Simulation summary

1. AlTa₂Ti₂C₃ [No. 156]: PBEsol+DMFT max. long-lived d moment (PM state) 0.123 μ_B, max. instantaneous d moment 1.559 μ_B
2. ScHf2Zr4Ti [P4/mmm], Pb substituting for Ti, 1 in 4: DFT-HSE06 (remark: doubtful: it includes the strain energy of another functional's geometry) substitution energy E_sub -1.34 eV
3. ordered Sc₀.₅Ga₀.₂₅Al₀.₂₅N [No. 8], Si_Al center, 1 of 4 replaced: DFT-r2SCAN lattice parameter a 11.32 angstrom, b-axis length 3.342 angstrom, unit-cell parameter c 6.059 angstrom, average distance from the dopant site to its 4 nearest neighbors 1.776 angstrom, relative change in volume per atom -0.552 %
4. Mo₅Ta₃ [No. 65], neutral Mo_Ta center (site 1 of 2), 32-atom supercell: DFT-HSE06 average DOS within approximately ±0.4 eV of the Fermi level 0.447 states/eV per atom
5. Hf₂PbBaO₆ [No. 38], In_Hf center, 1 of 6 replaced: DFT-r2SCAN net spin magnetisation per cell 1 μ_B, maximum local spin moment 0.098 μ_B
6. Al₃ZnLi₂Ni₃Sc₃ [No. 44]: DFT-r2SCAN mean interatomic distance between lithium and its 8 nearest neighbouring atoms 2.654 angstrom
7. Sc4Ru2ZnGa [R-3m], (11-20) surface, 11.4 Å film: DFT-HSE06 (remark: doubtful: it includes the strain energy of another functional's geometry) surface energy γ 1.59 J m-2
8. Ni₂Sc₂Si [No. 15], (010) slab, 7.5 Å thick layer: DFT-PBEsol average DOS within approximately ±0.2 eV of the Fermi level 0.802 states/eV per atom
9. CuCaAs [No. 187]: DFT-r2SCAN formation energy -0.91 eV atom⁻¹
10. MoW₄Ta [No. 164], neutral Ta_W center (next to 3 Mo and 5 W), vs. pure elements, 36 atoms/cell: SevenNet-l3i5 (machine-learned potential) energy of formation -0.27 eV
11. TaWN [P3m1], (11-20) surface, 7.6 Å film: DFT-r2SCAN E_vac − E_F 3.91 eV
12. Zn₆Ag₃Au₂, (001)-cut slab, thickness ≈ 10 Å, indices referred to the ordered cell: DFT-PBEsol (remark: doubtful) average DOS within approximately ±0.2 eV of the Fermi level 0.305 states/eV per atom
13. Sn₂MnSbO₈ [No. 65], neutral Va_O center (next to 1 Mn, 1 Sb and 1 Sn), 24-atom supercell: PBEsol+SOC average DOS within approximately ±0.4 eV of the Fermi level 0.091 states/eV per atom, net spin magnetisation per cell 7.997 μ_B, maximum local spin moment 3.564 μ_B, maximum absolute m_orb over all atomic sites 0.013 μ_B
14. Ir₃RuLa₂ [No. 194]: r2SCAN+SOC average DOS within approximately ±0.4 eV of the Fermi level 0.776 states/eV per atom
15. Ti₃S₅Te [No. 156]: r2SCAN+D3(BJ) lattice parameter a 3.454 angstrom, unit-cell parameter c 17.70 angstrom
16. VCa₂O₄, (010)-cut slab, thickness t ≈ 14 Å (ordered-cell indices), Sr substitution at the outermost Ca sites: DFT-PBEsol magnetic moment per atom 0.14 μB per atom
17. ordered Hf₀.₂₅Zr₀.₅Ti₀.₂₅N [No. 119], neutral Va_N center (next to 2 Hf, 1 Ti and 3 Zr), 32-atom supercell: DFT-PBEsol average DOS within approximately ±0.4 eV of the Fermi level 0.381 states/eV per atom
18. Ti₄C [No. 166], (101̄1) slab, 7.7 Å thick layer: DFT-HSE06 E_vac − E_F 3.10 eV
19. ordered Cr₂In₀.₅Al₀.₅C [No. 187], (112̄0) slab, 4.3 Å thick layer: DFT-PBEsol avg. NN distance r_NN 2.075 angstrom, film thickness t from the outermost nuclear positions 3.280 angstrom, shortest nearest-neighbor distance 1.844 angstrom
20. SrTiO3 [P21/m], (100) surface, 21.5 Å film: DFT-r2SCAN VBM depth below vacuum 5.66 eV; vs measured: SrTiO3 (cubic perovskite, Pm-3m): ionisation energy 7.5 eV ((001) face, photoelectron spectroscopy)
21. FeC₆N₆H₈O₂ [No. 12], S_O center, 1 of 4 replaced: rVV10 mean shortest interatomic distance from the doping site 1.352 angstrom, relative change in volume per atom 4.282 %
22. Ga₂Sc₅N₇ [No. 12], (001) slab, 13.7 Å thick layer: DFT-r2SCAN E_vac − E_CBM 2.28 eV
23. Al₃FeZr₂ [No. 166], neutral Va_Fe center, 24-atom supercell: DFT-r2SCAN (remark: doubtful) average DOS within approximately ±0.4 eV of the Fermi level 0.680 states/eV per atom, net spin magnetisation per cell 3.401 μ_B
24. YInSe3 [P3m1], sheet, 1 layer: r2SCAN+D3(BJ) avg. NN distance r_NN 2.630 angstrom, out-of-plane distance between the outermost atoms 6.761 angstrom, lattice parameter a 4.140 angstrom
25. rock-salt GaTe [No. 225], B_Te center, 12.5% B doping: PBEsol+SOC average DOS within approximately ±0.4 eV of the Fermi level 0.321 states/eV per atom
26. ordered SnPtS₁.₅Se₂.₅ [No. 156]: DFT-HSE06 computed ε(lowest unoccupied) − ε(highest occupied) 0.094 eV
27. ZrBaO₃ [No. 140], Ir_Zr center, 1 of 6 replaced: r2SCAN+rVV10 computed largest gap near E_F 1.708 eV, computed ε(lowest unoccupied) − ε(highest occupied) 0.000 eV; vs measured: undoped ZrBaO3 (perovskite, Pm-3m): band gap 5.0 eV (powder, optical spectroscopy)
28. Mo₂Y₂Ge₂C [No. 12]: DFT-r2SCAN shortest nearest-neighbor distance 2.002 angstrom
29. PtNiSi₂ [No. 31]: PET-OMat-S (machine-learned potential) arithmetic mean of the Voigt and Reuss shear moduli 63.98 GPa, Hill Young's modulus E_H 170.5 GPa, mixing energy relative to NiSi and PtSi in the Pnma structure 17.93 meV/atom, Poisson's ratio (Hill) 0.332, polycrystalline longitudinal sound velocity 5.231 km/s, transverse elastic wave velocity in the polycrystal 2.622 km/s
30. ordered GaAs₀.₅Sb₀.₅ [No. 4], (100) slab, 11.4 Å thick layer: DFT-r2SCAN avg. NN distance r_NN 2.567 angstrom, film thickness t from the outermost nuclear positions 11.48 angstrom, shortest nearest-neighbor distance 2.445 angstrom
31. Mo₃Ti [No. 225]: PET-OMat-S (machine-learned potential) formation energy -0.11 eV atom⁻¹
32. Mo₃TaS₄Se₄, Te_S center (site 2 of 4) in a sheet, 1 of 12 replaced: GFN1-xTB (tight binding) average DOS within approximately ±0.4 eV of the Fermi level 0.491 states/eV per atom